DFT results

1. Ru3CoNiAl5 (P4mm): PBEsol volume 13 Å³/atom
2. ordered KAlSe1.5S0.5 (P1): PBEsol volume 29 Å³/atom
3. Ru2CaO6 (P-31m): SevenNet-0 (machine-learned potential) volume 13 Å³/atom
4. Ti3B3N (Cmcm): r2SCAN+D3(BJ)-ATM volume 9 Å³/atom
5. Y4HfC4N (I4/m): PBEsol volume 15 Å³/atom
6. SnLiRbBrCl5 (P1): AM05 volume 32 Å³/atom
7. Si5CGe4 (I-4): r2SCAN volume 18 Å³/atom
8. GaCeO3 (Pnma): r2SCAN volume 12 Å³/atom
9. ZrTi7Au2Ag2 (I4mm): r2SCAN volume 18 Å³/atom
10. Rh2Mg2Si (P4/mbm): PBEsol volume 16 Å³/atom
11. Li2AgAsSeS3 (Cm): HSE06 volume 22 Å³/atom
12. MgCd3S3Se (P3m1): MACE-MPA-0 (machine-learned potential) volume 26 Å³/atom
13. ordered Hg0.25Mg0.5Zn0.25Te (Pmm2): PET-OMat-S (machine-learned potential) volume 34 Å³/atom
14. Na4In4As3P (P1): r2SCAN volume 27 Å³/atom
15. Li2TlAsI6 (R-3): HSE06 volume 38 Å³/atom
16. In6PAs5 (R3): r2SCAN volume 28 Å³/atom
17. InSb2Se (R3m): r2SCAN+D3(BJ) volume 29 Å³/atom
18. Cu2Co8Ni (C2/m): HSE06 (remark: doubtful: the cell isn't fully relaxed) volume 12 Å³/atom
19. Hg4Au3AgSe4 (P-1): PET-MAD-S 1.6 (machine-learned potential) volume 27 Å³/atom
20. 1T-TaSe2 (P-3m1): rVV10 volume 23 Å³/atom; vs experiment: TaSe2 (P63/mmc): volume = 21.75 Å³/atom (diffraction)
21. W5Ag (Cmmm): r2SCAN+SOC volume 16 Å³/atom
22. MnFeAl4 (P4/mmm): PBEsol volume 13 Å³/atom
23. TlMoO4 (Cmmm): AM05 (remark: doubtful: it relaxed to a cell whose proportions differ from the given one's by over 8%) volume 14 Å³/atom
24. Ga2ScY5O2 (Amm2): PBEsol volume 20 Å³/atom
25. UPS (P4/nmm): PBEsol volume 18 Å³/atom; vs experiment: volume = 19.34 Å³/atom (diffraction)
26. Cu2ZnSiSSe3 (Cm): PET-OMat-S (machine-learned potential) volume 21 Å³/atom
27. RuHf4 (P-1): PBEsol volume 19 Å³/atom
28. Cu3Al5Pt4Ta2Ti2 (Fmm2): r2SCAN volume 15 Å³/atom
29. NbSe2H (R3m): r2SCAN+D3(BJ) volume 17 Å³/atom
30. AgLaSe2O8 (P-3m1): PBEsol volume 16 Å³/atom
31. NiPdCo4 (Amm2): r2SCAN volume 11 Å³/atom
32. ordered W0.25Mo0.75P1.5As0.5 (Cm): r2SCAN volume 15 Å³/atom